Experimentally, CsAuI3 (I4/mmm) has a band gap of 1.31 eV (mixed-valence double perovskite, direct). With HSEsol, we obtain for tetragonal CsAuI$_{3}$ perovskite (I4/mmm) a calculated E$_{g}$^dir of 1.08 eV.
With r2SCANh, we obtain for HfB2O5 (P21/c) a calculated E$_{g}$^dir of 6.11 eV.
With HSE06+D3, we obtain for beta-K3AlF6 (I4/m) a calculated E$_{g}$^dir of 9.03 eV.
In experiments on CuBr (F-43m), the band gap is 2.94 eV (298 K). With LAK, we obtain for zinc-blende cuprous bromide a calculated E$_{g}$^dir of 0.96 eV.
With DD-r2SCANH with spin-orbit coupling, we obtain for antifluorite potassium selenide (geometry from r2SCAN plus rVV10 nonlocal correlation) a calculated E$_{g}$^dir of 4.34 eV.
Experiment gives ZnO (P63mc) a band gap of 3.2 eV (wurtzite). Calculations on wurtzite zinc(II) oxide (at the r2SCAN geometry) with DD-RSH-CAM with spin-orbit coupling yield a calculated E$_{g}$^dir of 3.92 eV.
With r2SCANh, we obtain for ErBiW$_{2}$O$_{9}$ (Pnma) (remark: 4f levels left out) a calculated E$_{g}$^dir of 4.27 eV.
With G0W0 from HSE06, we obtain for Ba2BiInS5 (Cmc21) (on the r2SCAN+rVV10 structure) a calculated E$_{g}$^dir of 3.24 eV.
Calculations on lead tetraborate (PbB$_{4}$O$_{7}$) (Pmn2$_{1}$) with BEEF-vdW yield a calculated E$_{g}$^dir of 4.96 eV.
Calculations on monoclinic CuF2 (P21/c) with RPBE yield a calculated E$_{g}$^dir of 1.06 eV.
Experiment gives InSb2Se4Br (C2/m) a band gap of 1.35 eV (UV-vis diffuse reflectance). Calculations on InSb$_{2}$Se$_{4}$Br (C2/m) (geometry from r2SCAN plus rVV10 nonlocal correlation) with DD-RSH-CAM with spin-orbit coupling yield a calculated E$_{g}$^dir of 1.66 eV.
Calculations on BaHgS$_{2}$ (Pmc2$_{1}$) (geometry from r2SCAN plus rVV10 nonlocal correlation) with QSGW yield a calculated E$_{g}$^dir of 2.65 eV.